Simulation summary

- Li3NpPu2Te6 (C2/m), recoil-free γ-ray resonance absorption by neptunium-237: r2SCAN+rVV10 isomer shift against NpAl2 (Np) 23 mm/s
- (H3O)Nd(SO4)2 (P21/c): r2SCAN+rVV10 volume 10.6 Å³ per atom [measured: volume 11.44 Å³/atom (293 K, diffraction)]
- Ba2Ag2CuMgF14 (C2/c): r²SCAN elastic constant (C11) 85.8 GPa, elastic constant (C12) 51.4 GPa, elastic constant (C13) 38.1 GPa, elastic constant (C22) 109 GPa, elastic constant (C23) 52.5 GPa, elastic constant (C33) 99.4 GPa
- AlSe (P-6m2): r2SCAN+rVV10 mean electron mass 0.63 electron masses
- ordered Ta0.5Nb0.5Co3 (Pmm2): r²SCAN net moment 0.00 μB per atom
- CaLaAgSi3 (Fmmm): r²SCAN energy of formation -0.63 eV per atom
- Y3ScAu4 (P4/mmm): r²SCAN nearest neighbours (Sc–Au) 2.94 Å, nearest neighbours (Y–Au) 3.08 Å
- Rb2KAg3P2 (R-3m): r2SCAN+rVV10 distance to the next valence band 0.00 eV